hybrid DFT (HSE06) run on rhombohedral Sc6WO12 [R-3], substitutional Cl impurity at the O site (Cl_{O}), site 18f at 0.02 0.18 0.88 (remark: further charges may be stable) finished: transition level above valence band (+1/0) = 3.77 eV, transition level below conduction band (+1/0) = 0.89 eV
r2SCAN+rVV10 with HSE06 band edges run on orthorhombic bismuth selenide, substitutional Nd impurity at the Bi site (Nd_{Bi}), site 4c at 0.01 0.25 0.17 (remark: 4f levels left out) finished: transition level above valence band (+2/0) = 0.43 eV, transition level below conduction band (+2/0) = 1.10 eV
DFT (r2SCAN) run on CdTe (cadmium telluride), substitutional As impurity at the Te site adjacent to a Cd vacancy (As_{Te}–V_{Cd}) (remark: the host may rearrange around As_Te–v_Cd(-1); As_Te–v_Cd can rearrange into a lower defect) finished: transition level above valence band (-1/-2) = 0.53 eV
DD-RSH-CAM run on monoclinic Sr3Al2P4 [C2/c], Al self-interstitial (Al_{i}) finished: transition level above valence band (+3/+2) = 1.33 eV, transition level below conduction band (+3/+2) = 0.85 eV, transition level above valence band (+2/+1) = 1.37 eV, transition level below conduction band (+2/+1) = 0.80 eV, transition level above valence band (+1/0) = 1.69 eV, transition level below conduction band (+1/0) = 0.48 eV
DFT (r2SCAN) run on PbSb2O6-type strontium metaantimonate [P-31m] finished: volume = 14.5 Å³/atom [experiment: volume = 14.35 Å³/atom (294 K, diffraction)]
DFT (r2SCAN) run on (10-11) hexagonal Mg5Pd2 surface [P6_3/mmc], terminated by half a plane of Mg, with Mg and 2 Pd beneath finished: outer atoms move out from slab middle (Mg) = 0.08 Å
DFT (r2SCAN) run on monoclinic MgP2O6 (magnesium metaphosphate) [C2/c] finished: volume = 11.8 Å³/atom
hybrid DFT (HSE06) run on tetragonal Mg4CdS5 [I-4m2], S antisite on the Cd site (S_{Cd}) finished: transition level above valence band (-1/-2) = 2.41 eV, transition level below conduction band (-1/-2) = 1.33 eV
r2SCAN+rVV10 run on Sr3Te2S [P-3m1], (10-11) surface, ending in half a plane of Sr over Te, Sr and S finished: filled surface states above valence top = 0.16 eV, tensile surface stress averaged over directions = 0.2 N/m
r2SCAN with HSE06 band edges run on Cu2ZnIn2S5 [Cm], Li on Zn's site, in the growth that favours it most finished: formation energy with Fermi level in mid gap = 0.07 eV
hybrid DFT (HSE06) run on 4H-silicon carbide [P6_3mc], Si vacancy adjacent to interstitial O (V_{Si}–O_{i}) (remark: v_Si–O_i can rearrange into a lower defect) finished: net spin moment (charge +1) = 1 μB, net spin moment (charge -1) = 1 μB
r2SCAN+rVV10 with HSE06 band edges run on monoclinic Ba2CaAl2P4 [C2/m], substitutional La impurity at the Ca site (La_{Ca}), in the growth that favours it most finished: formation energy with Fermi level in mid gap = -0.21 eV
DFT (r2SCAN) run on (011) monoclinic Ag2MgF8 surface [P2_1/c], F-terminated, with F (out of AgF), Ag (out of AgF), F and F beneath finished: outer atoms move out from slab middle (F) = -0.17 Å
r2SCAN with HSE06 band edges run on orthorhombic K3ErSi3O8(OH)2 [Pnma], substitutional F impurity at the O site (F_{O}), site 4c at 0.3 0.25 0.84 finished: unpaired electrons (charge +1) = 0.00, unpaired electrons (charge 0) = 1, unpaired electrons (charge -1) = 0.00
DFT (r2SCAN) run on LiCaP3O9 [P-1], neutral O vacancy, site 2i at 0.48 0.24 0.58, O-rich finished: formation energy = 4.27 eV
r2SCAN+rVV10 run on RaPb2Sb2 [R-3m] finished: formation energy = -0.54 eV/atom